Calculated properties

InTe in R3m, at 1.5 GPa by TASK -> calculated band gap 0.83 eV; vs experiment: InTe (I4/mcm) at ambient pressure: band gap 0.22 eV (polycrystal, optical absorption)
ZrHf2SiO8 in P-4m2 by DFT (PBEsol) -> calculated band gap 1.84 eV
AlIrCo2 in Immm by DFT (PBE) -> calculated band gap 0.00 eV
SnSi3O8 in P3, +1.5% biaxial strain in the (0001) plane by HSE06@PBE -> calculated band gap 5.29 eV